SnGaCo (space group F-43m)
functional: HSE06
density of states within about 0.2 eV of the Fermi level: 0.473 states/eV per atom
mean Fermi velocity: 8.596 10⁵ m/s

Zn2Cu2CaBa (space group P-3m1)
functional: r²SCAN
density: 5.214 g/cm³
mean distance to the nearest neighbour: 2.796 Å
lattice constant a: 4.422 Å
lattice constant c: 8.187 Å
mean distance from the Cu site to its 3 nearest neighbours: 2.553 Å

GaCd2CuSe4 (space group I-4), -3.6% biaxial (110) strain at constant perpendicular cell length
functional: PBEsol
remark: without LO-TO splitting
highest zone-center phonon: 270 cm-1

AlGa3Sb4 (space group P3m1)
functional: optB86b-vdW
formation energy: -0.12 eV/atom

9R-ZnS (space group R3m)
functional: r²SCAN
remark: without LO-TO splitting
highest zone-center phonon: 339 cm-1
measured: ZnS (F-43m): highest zone-centre phonon 276.9 cm⁻¹ (inelastic neutron scattering at room temperature)

BiTl2Ag3O6 (space group C2/m), biaxially strained by +0.8% in the (100) plane
functional: HSE06
longest distance from Tl to its first shell of neighbours: 2.294 Å
strain normal to the (100) plane: -1.050 %

Cu4Au (space group I4/mmm)
functional: MS-B86bl
volume: 12.6 Å³/atom

AuS2Br (space group C2221)
functional: DSH
calculated smallest direct gap: 1.958 eV

HgGePAs (space group I212121)
functional: PBEsol
shear modulus (Hill average): 32.90 GPa
Young's modulus (Hill average): 84.91 GPa
Poisson's ratio (Hill average): 0.290
longitudinal speed of sound in a polycrystal: 4.082 km/s
transverse speed of sound in a polycrystal: 2.219 km/s
elastic Debye temperature: 257.1 K

AuGeP2 (space group I-42d)
functional: MACE-MPA-0 (machine-learned potential)
shear modulus (Hill average): 18.34 GPa
Young's modulus (Hill average): 49.67 GPa
elastic constant C11: 69.98 GPa
elastic constant C12: 55.89 GPa
elastic constant C13: 48.17 GPa
elastic constant C33: 67.56 GPa

Pd2YZn (space group P4/mmm)
functional: PET-OMat-S (machine-learned potential)
lowest optical phonon at the zone centre (negative if imaginary): 97.92 cm⁻¹

GaZn2SrSi (space group I4mm), +2.4% uniaxial deformation along [100], cell otherwise fixed
functional: r²SCAN
lowest optical phonon at the zone centre (negative if imaginary): 74.12 cm⁻¹

CdMgSi2P4 (space group I-4)
functional: r²SCAN
volume: 21.0 Å³/atom

Li3P (space group Pm-3n)
functional: sX-LDA
calculated smallest direct gap: 1.317 eV

AlB4N5 (space group I-4m2)
functional: evGW0@r2SCAN
calculated smallest direct gap: 5.329 eV

Au2Cu2Mo (space group P-3m1), lattice fixed to that of MoPd2Au2
functional: r²SCAN
mean distance to the nearest neighbour: 2.743 Å
mean distance from the Cu site to its 12 nearest neighbours: 2.777 Å

Ni2PtGe4 (space group R-3m)
functional: MACE-MPA-0 (machine-learned potential)
lowest optical phonon at the zone centre (negative if imaginary): 66.64 cm⁻¹

RhNaCs2Cl6 (space group P-3m1)
functional: r²SCAN
static dielectric constant: 5.7

NbS (space group Cmcm)
functional: HSE06
calculated band gap: 0.00 eV

Bi3SbSe4Te2 (space group Cm)
functional: rVV10
highest zone-centre vibration of the computed cell: 162.1 cm⁻¹
energy of mixing from Sb2Se2Te and Bi2Se2Te in the R3m structure: 5.682 meV/atom

RbBr3 (space group P-1)
functional: GW (G₀W₀@PBE)
calculated smallest direct gap: 3.960 eV

Ca2Cu3Si (space group R-3m)
functional: PET-MAD-S 1.6 (machine-learned potential)
shear modulus (Hill average): 36.81 GPa
Young's modulus (Hill average): 94.46 GPa
elastic constant C11: 132.4 GPa
elastic constant C12: 42.06 GPa
elastic constant C13: 45.62 GPa
elastic constant C33: 121.8 GPa

Ga2Te5 (space group I4/m)
functional: r²SCAN
density: 5.617 g/cm³
mean distance to the nearest neighbour: 2.707 Å
lattice constant a: 8.151 Å
lattice constant c: 6.919 Å
mean distance from the Ga site to its 4 nearest neighbours: 2.651 Å
measured: density 5.85 g/cm³ (tetragonal, single crystal, directly measured density), a = 7.913, c = 6.848 Å (tetragonal)

Ta3Si4 (space group I4/mmm)
functional: r2SCAN+rVV10+SOC
density of states within about 0.2 eV of the Fermi level: 0.380 states/eV per atom

NbTl2FrSeS3 (space group Cm)
functional: r²SCAN
hole mass (harmonic mean over directions): 0.997 m_e
highest zone-centre vibration of the computed cell: 430.3 cm⁻¹
energy of mixing from FrTl2NbS4 and FrTl2NbSe4 in the I-42m structure: -8.452 meV/atom

Sr2SeH2 (space group P-3m1)
functional: r²SCAN
hole mass (harmonic mean over directions): 0.568 m_e

VInCaF6 (space group P312), -0.75% uniaxial strain parallel to [0001]
functional: PBEsol
largest spin moment on one atom: 1.607 μB
energy relative to the unstrained cell: 0.061 meV/atom
uniaxial stress, positive in tension: -0.150 GPa

Ta2WN3 (space group P-62c), on the lattice of Ta2NbN3
functional: r2SCAN+SOC
density of states within about 0.4 eV of the Fermi level: 0.348 states/eV per atom

NiZn5O6 (space group C2/m), sheared by +1.5% between the [100] and [010] axes
functional: PBEsol+DMFT
largest lasting moment of a d shell in the paramagnet: 1.887 μB
largest instantaneous moment of a d shell: 1.915 μB

In2Ga4PBi5 (space group P3m1)
functional: SevenNet-l3i5+D3(BJ) (machine-learned potential)
formation energy: 0.06 eV/atom

PdRuO4 (space group Cmmm)
functional: SevenNet-0 (machine-learned potential)
volume: 11.1 Å³/atom

SnGe7Si4 (space group P1)
functional: MACE-MPA-0 (machine-learned potential)
formation energy: 0.03 eV/atom